DFT results

With DFT-PBEsol, we obtain for Li₂NiMn₃O₈ (#160) a density of 4.562 g/cc, an avg. NN distance rNN of 1.883 Å, a unit-cell edge length a of 5.670 Å, a unit cell dimension c of 14.33 Å and a mean distance d_avg of the 4 nearest atoms from the Ni site of 1.914 Å.
With DFT-PBE, we obtain for HfO₂ (#62) a density of 5.587 g/cc, an avg. NN distance rNN of 1.988 Å, a unit-cell edge length a of 6.457 Å, a cell length b of 4.003 Å, a unit cell dimension c of 9.682 Å and a mean distance d_avg of the 5 nearest atoms from the Hf site of 2.033 Å. When HfO2 (phase not stated) is measured, the density is 10.108 g/cm³ (X-ray diffraction).
With DFT-PBE, we obtain for LaNbO₄ (#65) a density of 5.469 g/cc, an avg. NN distance rNN of 2.059 Å, a unit-cell edge length a of 7.267 Å, a cell length b of 7.475 Å, a unit cell dimension c of 3.307 Å and a mean distance d_avg of the 6 nearest atoms from the La site of 2.401 Å. When LaNbO4 (monoclinic, C2/c) is measured, the density is 5.906 g/cm³ (powder, X-ray density, XRD unit cell).
Calculations on HfN (#187) with DFT-PBE yield a density of 13.30 g/cc, an avg. NN distance rNN of 2.301 Å, a unit-cell edge length a of 3.092 Å, a unit cell dimension c of 2.903 Å and a mean distance d_avg of the 6 nearest atoms from the Hf site of 2.301 Å. Experiment gives HfN (Fm-3m) a density of 14 g/cm³ (theoretical density).
Calculations on MgZnTe2O8 (P2) with DFT-PBE yield a density of 5.655 g/cc, an avg. NN distance rNN of 1.943 Å, a unit-cell edge length a of 4.764 Å, a cell length b of 5.713 Å, a unit cell dimension c of 5.114 Å and a β (conventional cell) of 93.96 degrees.
Calculations on cubic antiperovskite Ca3GeO (Pm-3m) with DFT-r2SCAN yield a density of 3.308 g/cc, an avg. NN distance rNN of 2.553 Å, a unit-cell edge length a of 4.715 Å and a mean distance d_avg of the 12 nearest atoms from the Ge site of 3.334 Å. When Ca3GeO (Pm-3m) is measured, a = 4.728 Å (diffraction).
Calculations on ordered BiTe₀.₅Se₀.₅ (#156) with rVV10 yield a density of 7.715 g/cc, an avg. NN distance rNN of 3.083 Å, a unit-cell edge length a of 4.410 Å, a unit cell dimension c of 23.94 Å and a mean distance between the Bi site and its first-shell neighbors of 3.105 Å.
With DFT-PBEsol, we obtain for HfGeCSi (#156) a density of 6.833 g/cc, an avg. NN distance rNN of 2.084 Å, a unit-cell edge length a of 3.773 Å, a unit cell dimension c of 5.742 Å and a mean distance d_avg of the 3 nearest atoms from the Hf site of 2.180 Å.
With DFT-PBEsol, we obtain for WS₃ (#129) a density of 3.990 g/cc, an avg. NN distance rNN of 2.211 Å, a unit-cell edge length a of 6.310 Å, a unit cell dimension c of 5.853 Å and a mean distance between the S site and its first-shell neighbors of 2.267 Å.
Calculations on ordered PbS₀.₂₅Se₀.₂₅Te₀.₅ (#6) with rev-vdW-DF2 yield a density of 7.804 g/cc, an avg. NN distance rNN of 3.029 Å, a unit-cell edge length a of 4.529 Å, a cell length b of 4.457 Å, a unit cell dimension c of 12.60 Å and a β (conventional cell) of 90.14 degrees.
Calculations on LaInSb (#109) with DFT-PBE yield a density of 6.574 g/cc, an avg. NN distance rNN of 3.065 Å, a unit-cell edge length a of 4.349 Å, a unit cell dimension c of 20.06 Å and a mean distance d_avg of the 3 nearest atoms from the Sb site of 2.971 Å.
With PBE+D3(BJ), we obtain for InNbP₂Cl₂ (#10) a density of 4.282 g/cc, an avg. NN distance rNN of 2.525 Å, a unit-cell edge length a of 5.964 Å, a cell length b of 3.202 Å, a unit cell dimension c of 6.934 Å and a β (conventional cell) of 94.04 degrees.